DFT (r2SCAN) gives Hg2Zn2Se3Te [Pm] (remark: doubtful: the gap is so narrow that the bands may be inverted) a hole conductivity effective mass (directional harmonic mean) of 0.082 mₑ.

rMGGAC predicts that ZrAuGa [F-43m] has a hole conductivity effective mass (directional harmonic mean) of 0.593 mₑ.

DFT-PBEsol gives Mg3BaC4N8 [R-3m, #166] a hole conductivity effective mass (directional harmonic mean) of 0.894 mₑ, a shear modulus (VRH average) of 24.82 GPa, a Young's modulus (Voigt–Reuss–Hill average) of 67.65 GPa, a c11 of 117.2 GPa, a c12 of 42.20 GPa and a c13 of 54.94 GPa.

DFT (r2SCAN) gives SnCdLi2TeSe3 [Cm, #8] (remark: doubtful) a hole conductivity effective mass (directional harmonic mean) of 0.470 mₑ.

DFT (r2SCAN) predicts that SnCs2I3Br [I4mm, #107] has a hole conductivity effective mass (directional harmonic mean) of 0.140 mₑ.

DFT (r2SCAN) gives SnHg3ZnTe5 [R3m] a hole conductivity effective mass (directional harmonic mean) of 0.421 mₑ.

DFT-PBEsol gives NaCl2F [P4/mmm, #123] a hole conductivity effective mass (directional harmonic mean) of 1.625 mₑ.

HISS predicts that Mg4GeSe5 [I4/m, #87] has a hole conductivity effective mass (directional harmonic mean) of 0.208 mₑ, a shear modulus (VRH average) of 44.88 GPa, a Young's modulus (Voigt–Reuss–Hill average) of 110.2 GPa, a maximum zone-centre vibrational frequency of the computational cell of 237.9 1/cm, a ν_VRH of 0.228 and a speed of sound (longitudinal, polycrystalline) of 5.319 km s⁻¹.

AM05 predicts that PtYLiSi [F-43m, #216] has a hole conductivity effective mass (directional harmonic mean) of 0.288 mₑ, a c11 of 167.2 GPa and a c12 of 91.95 GPa.

AK13 gives TlCaSeI [R3m, #160] a hole conductivity effective mass (directional harmonic mean) of 0.620 mₑ.

rMS-RPBEl gives K2PBr5 [C2, #5] (remark: doubtful) a hole conductivity effective mass (directional harmonic mean) of 2.080 mₑ.

DFT-PBEsol predicts that LaScAg2F8 [I4/mmm] (remark: doubtful) has a hole conductivity effective mass (directional harmonic mean) of 8.169 mₑ.

DFT (r2SCAN) predicts that ordered Ba0.5Sr0.5ICl [R3m, #160] has a hole conductivity effective mass (directional harmonic mean) of 1.131 mₑ and a maximum zone-centre vibrational frequency of the computational cell of 149.6 1/cm.

BLYP gives ordered Mg0.75Hg0.25S0.5Se0.5 [Pmm2, #25] (remark: doubtful) a hole conductivity effective mass (directional harmonic mean) of 0.886 mₑ.

PBEsol+U predicts that Mn3HgSTe3 [C2, #5] (remark: doubtful) has a hole conductivity effective mass (directional harmonic mean) of 0.670 mₑ.

DFT (r2SCAN) predicts that Ba4Po3S [Pm-3m, #221] has a hole conductivity effective mass (directional harmonic mean) of 0.372 mₑ.

DFT (r2SCAN) gives Na2SnGeBr6 [R3] (remark: doubtful: the cell's symmetry or starting geometry may have kept it from a lower structure) a hole conductivity effective mass (directional harmonic mean) of 0.345 mₑ.

AM05 predicts that InCd2LiSe4 [I-42m, #121] has a hole conductivity effective mass (directional harmonic mean) of 0.325 mₑ.

LAK gives AgCaSb [P6_3mc, #186] a hole conductivity effective mass (directional harmonic mean) of 0.206 mₑ. Experimentally, AgCaSb (Pnma) has a hole mass of 0.5 m_e (polycrystal, 323 K, Seebeck and Hall data).

DFT (LDA) gives ordered In0.8Al0.2As0.4P0.6 [Imm2, #44] a hole conductivity effective mass (directional harmonic mean) of 0.104 mₑ.

DFT-PBEsol predicts that KBrF2 [P6_3/mmc, #194] has a hole conductivity effective mass (directional harmonic mean) of 2.150 mₑ, a c11 of 24.35 GPa, a c12 of 12.42 GPa, a c13 of 15.84 GPa and a c33 of 33.58 GPa.

mBEEF predicts that zinc orthosilicate [I-42m, #121] has a hole conductivity effective mass (directional harmonic mean) of 1.917 mₑ.

HSE06+D3(BJ) predicts that BiSc3Se4Cl4 [Cm, #8] has a hole conductivity effective mass (directional harmonic mean) of 1.990 mₑ and a mixing energy relative to BiSeCl and ScSeCl in the P63mc structure of -1.682 meV per atom.

DFT (LDA) gives Ba2Bi2O2Te3 [C2/m] a hole conductivity effective mass (directional harmonic mean) of 0.332 mₑ.

EV93 gives ScAuS2 [R3m] a hole conductivity effective mass (directional harmonic mean) of 0.486 mₑ.

DFT-PBEsol gives Mg2HgZn3Se6 [P3m1] a hole conductivity effective mass (directional harmonic mean) of 0.239 mₑ, a shear modulus (VRH average) of 19.39 GPa, a Young's modulus (Voigt–Reuss–Hill average) of 52.08 GPa, a c11 of 85.71 GPa and a c12 of 41.00 GPa.

r²SCAN+SOC gives Sc2Se2Te [Immm, #71] a hole conductivity effective mass (directional harmonic mean) of 0.253 mₑ.

DFT-PBEsol gives AgLi3Cl4 [I-42m, #121] (remark: doubtful) a hole conductivity effective mass (directional harmonic mean) of 2.552 mₑ.

DFT (LDA) gives NaRbTeI6 [P312, #149] (remark: doubtful) a hole conductivity effective mass (directional harmonic mean) of 3.080 mₑ.

OFR2 predicts that Sn2ZrO6 [P-31m, #162] (remark: doubtful) has a hole conductivity effective mass (directional harmonic mean) of 1.270 mₑ.

DFT (r2SCAN) gives Zn3BeMg2Te6 [P3m1, #156] a hole conductivity effective mass (directional harmonic mean) of 0.350 mₑ.

MS-PBEl predicts that SnIn2CaO6 [R3, #146] (remark: doubtful) has a hole conductivity effective mass (directional harmonic mean) of 3.088 mₑ.